formula & symmetry & case & method & remark & result & measured \\
\hline
tetragonal ordered Si₁.₅Ge₀.₅C & No. 119 & - & PBE & - & N(E) within ~0.4 eV of E_F 0.199 states/eV per atom & - \\
rhombohedral ordered PbS₀.₅Se₀.₅ & No. 166 & (112̄0)-oriented surface, 8.6 Å film & optB88-vdW & doubtful: it includes the strain energy of another functional's geometry & surface energy σ 0.42 J/m2 & - \\
rhombohedral NbSSe & No. 160 & freestanding sheet, 4 layers & MS2 & - & calculated bandgap energy 0.00 eV & - \\
cubic barium zirconium lead oxide (Ba₂ZrPbO₆) & No. 225 & La_Ba, 1 in 8 & r2SCAN & doubtful: it includes the strain energy of another functional's geometry & substitutional energy -0.15 eV & - \\
Sc2CSe & R-3m & (11-20) surface, 3.5 Å film & revPBE & - & CBM depth below vacuum 2.41 eV & - \\
trigonal magnesium cadmium zinc oxide (MgCdZnO₃) & No. 156 & V_Cd⁰, 24-atom cell & BLYP & - & net μ_spin per cell 2 Bohr magnetons; largest on-site spin moment 0.241 Bohr magnetons & - \\
tetragonal Co-Cu-Al compound CoCuAl₂ & No. 123 & - & PBE & - & a 2.887 Å; c-axis length 5.996 Å; theoretical density 5.863 g/cm³; mean NN distance 2.505 Å; shortest interatomic contact 2.475 Å & - \\
triclinic InGa₅As₂P₄ & No. 1 & - & GFN1-xTB (tight binding) & - & VRH shear modulus G 33.81 GPa; Hill Young's modulus E_H 86.95 GPa; highest zone-center phonon frequency of the computed cell 344.5 cm-1; Ga₃AsP₂–In₃AsP₂ mixing energy (Cmc21 endmembers as reference) -91.38 meV atom⁻¹; Hill-averaged Poisson ratio 0.286; H_V (empirical estimate) 5.105 GPa & - \\
rhombohedral ordered Si₀.₅Ge₀.₄Sn₀.₁ & No. 160 & - & PET-OMAD-S (machine-learned potential) & - & single-crystal elastic constant C44 31.86 GPa; Hill-averaged Poisson ratio 0.278; H_V (empirical estimate) 5.639 GPa & - \\
SnSiO4 & C2221 & - & SevenNet-0+D3(BJ) (machine-learned potential) & - & compression modulus 14 GPa & - \\
epsilon-cobalt monosilicide & - & Ni_Co, 1 in 16 & PBEsol & - & substitutional energy 0.19 eV & - \\
rutile-type zirconium dioxide & - & (001)-oriented surface, 8.2 Å film & PBEsol & doubtful: it includes the strain energy of another functional's geometry & surface energy σ 1.92 J/m2 & ZrO2 (amorphous): mean surface energy = 0.7 J/m² (surface enthalpy, derived from experimental data) \\
rhombohedral Ga₂NP & No. 160 & (112̄0)-oriented surface, 7.0 Å film & PBE+D4 & - & CBM depth below vacuum 4.25 eV & - \\
monoclinic tungsten molybdenum rhenium sulfide (WMo₂ReS₈) & No. 6 & freestanding sheet, 2 layers & LDA & - & N(E) within ~0.2 eV of E_F 0.424 states/eV per atom & - \\
rhombohedral Ce-Ir compound CeIr₃ & No. 166 & - & PET-OMat-S (machine-learned potential) & - & volume per atom 18.1 Å3/atom & volume = 17.65 Å³/atom (diffraction) \\
hexagonal yttrium manganese tin germanide (YMn₆Sn₂Ge₄) & No. 187 & - & MACE-MPA-0 (machine-learned potential) & - & enthalpy of formation -0.22 eV atom⁻¹ & - \\